DFT results

According to SCAN, ordered Hf0.25Ti0.75O2 [C222, #21] (uniaxial [100] strain of +0.75%) has a conduction-band effective mass of 0.72 m₀.
According to PBE, Zr8CN7 [C2/m, #12] (+3.6% axial strain along [100] at fixed cross-section) has an average distance from each atom to its closest neighbor of 2.298 angstrom, a d_min(Zr–first shell) of 2.294 angstrom and a maximum first-shell bond length around zirconium of 2.383 angstrom.
At the PBE level, CuPt-ordered GaP0.5As0.5 ((0001) plane strained biaxially by +2.25%, remaining dimensions unchanged) (remark: without LO-TO splitting) shows a highest optical phonon frequency at Γ of 326 1/cm.
At the PBEsol level, PrNi2Si3 [P6/mmm, #191] shows a magnetic moment per atom of 0.36 μB/atom.
At the Tersoff (force field) level, R8 Ge [R-3, #148] (at a pressure of 2.5 GPa) (remark: doubtful: it relaxed to a cell whose proportions differ from the given one's by over 8%) shows a V/N of 20.1 Å³ per atom. In experiments on Ge (Fd-3m) at ambient pressure, the volume is 22.64 Å³/atom (298 K, diffraction).
According to PBEsol, HfVN2 [P4/mmm, #123] has a V/N of 10.3 Å³ per atom.
According to PBEsol, Co [Fm-3m, #225] has a calculated density of 9.323 g cm⁻³, an average distance from each atom to its closest neighbor of 2.458 angstrom, a lattice constant a of 3.476 angstrom and an average Co-site bond length (12 nearest neighbors) of 2.458 angstrom. Experiment gives it a density of 8.7 g/cm³ (β, fcc (A1), 291 K) and a = 3.545 Å (α, fcc, above 422 C).
According to PBE, CoPtNi2Si4 [Pm, #6] ((010)-plane biaxial strain: -2%) has a maximum first-shell bond length around cobalt of 2.814 angstrom and a strain along the (010) plane normal of 2.798 %.
At the PBEsol level, Sr2CdMoS6 [I4/m] shows a ΔH_f of -1.01 eV/atom.
At the MACE-MPA-0 (machine-learned potential) level, ordered TlGaSe0.5Te1.5 [Fmm2, #42] (uniaxial [100] strain of -1.5%) shows an E(ε) − E(0) of 1.362 meV/atom and a uniaxial stress (tension positive) of -0.901 GPa.
According to PBEsol, RuNiGe4 [R-3m, #166] (with the lattice vectors of RuNiSi4) has a calculated VBM–CBM gap of 0.00 eV.
At the revPBE level, ordered Ba0.5Sr0.5ZrTe3 [P-6m2, #187] shows a calculated VBM–CBM gap of 0.00 eV.